Computed values

According to r2SCAN+SOC, SnAl2Rh2 (space group P-3m1) (on the lattice of Rh2In2Sn) has a near-Fermi-level density of states (DOS, window half-width ≈ 0.2 eV) of 0.454 states/eV per atom. At the HSE level, AcCsTe2 (space group R-3m) shows a mean atomic volume of 46.4 A^3/atom. According to MACE-MPA-0 (machine-learned potential), FeMnNi (space group I4mm) has a stiffness matrix element C44 of 117.0 GPa, a Poisson's ratio (Voigt–Reuss–Hill average) of 0.227, a longitudinal sound speed in the polycrystalline material of 5.083 km/s, a transverse wave speed c_T in a polycrystalline solid of 3.021 km/s and a Θ_D (elastic) of 442.4 K. At the DFT-LDA level, Ga3PAs2 (space group Imm2) shows a ΔE_f of -0.35 eV per atom. At the r²SCAN level, Ga2Te5 (digallium pentatelluride) (space group I4/m) (+2.4% uniaxial strain along [001]) shows a cell parameter a of 8.108 Å, a c-axis lattice parameter of 7.085 Å, a density of 5.543 g cm⁻³, an average nearest-neighbor distance of 2.717 Å, a minimum first-shell coordination distance d_min of Te of 2.663 Å and a distance from Te to its farthest first-shell neighbor of 3.039 Å. Experimentally, unstrained Ga2Te5 (tetragonal, I4/m) has a = 7.913, c = 6.848 Å and a density of 5.85 g/cm³ (single crystal, directly measured density). According to PET-OMat-S (machine-learned potential), NiZnP (space group I4/mmm) has a mean atomic volume of 13.3 A^3/atom. At the r2SCAN+rVV10 level, Hg2Ge2Sb3As (space group C2) shows a ΔE_f of 0.09 eV per atom. At the DSH level, YOBr (yttrium oxide bromide) (space group R-3m) (on the lattice of YOCl) shows a theoretical band gap of 6.06 eV. At the r²SCAN level, MnRu2Sn (space group P4/mmm) shows a near-Fermi-level density of states (DOS, window half-width ≈ 0.4 eV) of 0.524 states/eV per atom, a spin polarization near E_F of 43.17 %, a highest Gamma-point phonon wavenumber of the calculated cell of 275.3 cm-1 and a maximum local spin moment of 3.775 Bohr magnetons. Measurements on MnRu2Sn (Fm-3m) find an ordered moment of 3.4 μB (for Mn, 15 K, neutron powder diffraction). According to HSE, PdZn3 (space group P63/mmc) has a near-Fermi-level density of states (DOS, window half-width ≈ 0.2 eV) of 0.273 states/eV per atom. According to DFT-LDA, La2OS2 (space group Ibam) has a ΔE_f of -2.84 eV per atom. According to PET-MAD-S 1.6 (machine-learned potential), AgScMg4 (space group P4/mmm) has a lowest ω_opt(Γ) (< 0 if imaginary) of 82.27 cm-1. According to GGA-PBEsol, TaNb2N (space group Cmmm) (remark: without LO-TO splitting) has a highest Γ-point phonon frequency of 695 cm-1. According to GGA-PBEsol, AlHf2Si2 (space group Immm) has a near-Fermi-level density of states (DOS, window half-width ≈ 0.2 eV) of 0.400 states/eV per atom, a Voigt–Reuss–Hill shear modulus of 86.58 GPa, an E_VRH of 217.1 GPa, a Poisson's ratio (Voigt–Reuss–Hill average) of 0.254, a longitudinal sound speed in the polycrystalline material of 5.427 km/s and a transverse wave speed c_T in a polycrystalline solid of 3.117 km/s. According to r2SCAN+SOC, MoZr2HfN4 (space group P-6m2) has a mean atomic volume of 11.4 A^3/atom. According to GGA-PBEsol, ordered Sn0.25Ge0.125Si0.625 (space group Pm) has a Θ_D (elastic) of 371.8 K. At the GGA-PBEsol level, TaNbGe3As (space group Cm) (remark: without LO-TO splitting) shows a highest Γ-point phonon frequency of 268 cm-1. According to DFT-LDA, SbCl2Br (space group P1) has a mean atomic volume of 29.4 A^3/atom. At the optB86b-vdW level, NbMoSeTe3 (space group P3m1) (-1.5% biaxial strain in the (0001) plane) (remark: doubtful: a missing or small moment may come from starting with too little spin, or none) shows a maximum local spin moment of 0.002 Bohr magnetons. According to HISS+SOC, MgNb2O6 (magnesium metaniobate) (space group C2/m) has a mean atomic volume of 12.2 A^3/atom. Experiment gives MgNb2O6 (Pbcn) a volume of 11.31 Å³/atom (diffraction). According to r²SCAN, Ba2SnS4 (space group Ama2) has a lowest ω_opt(Γ) (< 0 if imaginary) of 38.17 cm-1, an average electronic part of the relative permittivity of 4.607 and a zero-frequency electronic refractive index (directional average) of 2.146. According to DFT-LDA, LiNaCs2Se2 (space group P-4m2) has a m_h* (harmonic average over directions) of 0.926 m_0. At the HSE level, IrRu2W (space group Ama2) shows a near-Fermi-level density of states (DOS, window half-width ≈ 0.2 eV) of 0.312 states/eV per atom. According to SOGGA, AuRb4ICl2 (space group P2/m) has a theoretical band gap of 3.22 eV.